Computed values

Within rev-vdW-DF2, ordered MoS1.5Se0.5 in Pmn2_1, #31 is found to have an energy of formation of -0.94 eV/atom.
Within PBE+U, V2Ti3Li4O12 in P-3, #147 is found to have an energy of formation of -2.90 eV/atom.
Within DFT (LDA), Nb2HfCN2 in I4mm, #107 (remark: doubtful: it includes the strain energy of another functional's geometry) is found to have an energy of formation of -1.41 eV/atom.
PdVTe2S2 in P2/m, #10 was studied in r2SCAN+rVV10 (remark: doubtful: it includes the strain energy of another functional's geometry), where its energy of formation equals -0.45 eV/atom.
Within DFT (r2SCAN), Si2CGe in P3m1, #156 (remark: doubtful: it includes the strain energy of another functional's geometry) is found to have an energy of formation of 0.37 eV/atom.
Measurements on Si3N4 (P63/m) find a formation enthalpy of -828 kJ/mol (powder, 298.15 K, fluorine combustion calorimetry). Within revPBE, β-trisilicon tetranitride (initial space group P63/m) (remark: doubtful: it includes the strain energy of another functional's geometry) is found to have an energy of formation of -0.84 eV/atom.
Within DFT (PBE), SnHfPb2O6 in P4/mmm, #123 (remark: doubtful: it includes the strain energy of another functional's geometry) is found to have an energy of formation of -1.99 eV/atom.
Within DFT (r2SCAN), Ca3AsTaO7 in I4mm (remark: doubtful: it includes the strain energy of another functional's geometry) is found to have an energy of formation of -2.71 eV/atom.
Within MACE-MPA-0 (machine-learned potential), Zn2MgO3 in Cm, #8 (Cm chemical order, 44% hetero-pairs) is found to have an energy of formation of -1.97 eV/atom.
Within DFT (PBE), Ti3WAl8 in Amm2 (remark: doubtful: it includes the strain energy of another functional's geometry) is found to have an energy of formation of -0.32 eV/atom.
Hf2Ti2CN3 in R3m was studied in DFT (LDA), where its energy of formation equals -2.08 eV/atom.
Within DFT (PBEsol), ordered Sn0.5Si0.5C4 in P1, #1 (P1 chemical order, 60% hetero-pairs) is found to have an energy of formation of 0.77 eV/atom.
Within DFT (PBEsol), HgCuO2 in P3m1, #156 is found to have an energy of formation of -0.26 eV/atom.
HfCrCN in P4/mmm, #123 was studied in DFT (PBEsol), where its energy of formation equals -0.75 eV/atom.
Within DFT (PBE), Ho2Pr2Co2As5 in P-3m1 is found to have an energy of formation of -1.09 eV/atom.
As measured, YTaO4 (M' monoclinic, P2/c) has a formation enthalpy of -2067 kJ/mol (powder, 298 K, oxide melt solution calorimetry with literature oxide enthalpies). Within RPBE, yttrium orthotantalate in I-4m2, #119 (remark: doubtful: it includes the strain energy of another functional's geometry) is found to have an energy of formation of -3.07 eV/atom.
Within PBE+U, Sr3BVO7 in P6_3mc, #186 is found to have an energy of formation of -3.01 eV/atom.
Ga4NAs2Sb in Pmm2, #25 was studied in DFT (PBEsol), where its energy of formation equals -0.15 eV/atom.
ReMo2NbS8 in P3m1, #156 was studied in DFT (PBE) (remark: doubtful: it includes the strain energy of another functional's geometry), where its energy of formation equals -0.77 eV/atom.
Within DFT (PBE), Si3GeSn2 in P3m1, #156 is found to have an energy of formation of 0.12 eV/atom.
InLiK2Cl6 in P4/mmm, #123 was studied in DFT (PBEsol), where its energy of formation equals -1.61 eV/atom.
Within SCAN, ReZrS3Te in P3m1, #156 (remark: doubtful: it includes the strain energy of another functional's geometry) is found to have an energy of formation of -0.64 eV/atom.
As measured, PbTiO3 (macedonite, P4mm) has a formation enthalpy of -1198.7 kJ/mol, or -2.4847 eV/atom (298.15 K). Within DFT (PBE), cubic lead(II) titanate (initial space group: Pm-3m) is found to have an energy of formation of -2.30 eV/atom.
Hf2N2O in I4/mmm was studied in DFT (PBE) (remark: doubtful: it includes the strain energy of another functional's geometry), where its energy of formation equals -2.37 eV/atom.